Computed values

Q: What does r2SCAN meta-GGA give for HfO2 [Pbcn]?
A: The shear modulus μ is 82.7 GPa, the tensile modulus is 217 GPa, the negative ratio of transverse to axial strain is 0.31, the mass per unit volume is 9.51 g/cm3, the bulk modulus is 187 GPa and the universal anisotropy is 0.65.
Experiment gives HfO2 (P21/c) a shear modulus of 109.2 GPa (powder, sonic resonance at room temperature). Experiment gives HfO2 (PbCl2 type, Pnma) a bulk modulus of 340 GPa. Experiment gives HfO2 (monoclinic, P21/c) a Young's modulus of 240 GPa (298 K). Experiment gives HfO2 (phase not stated) a Poisson's ratio of 0.25 (bulk value) and a density of 10.2 g/cm³.

Task: estimate the HSE06 hybrid DFT result for MgMnIrO6 [P-31c].
Answer: calculated lowest direct bandgap 0.81 eV

Task: estimate the r2SCAN+rVV10 result for triclinic AgSnH₂F₈ [P1̄].
Answer: effective hole mass along a direction 6 degrees from the crystallographic b axis 19 m0

Q: What does r2SCAN meta-GGA give for PdTcF6 [R-3]?
A: The hull distance is 0.0 meV/atom, the E_coh per atom is 4.04 eV per atom and the mass per unit volume is 4.93 g/cm3.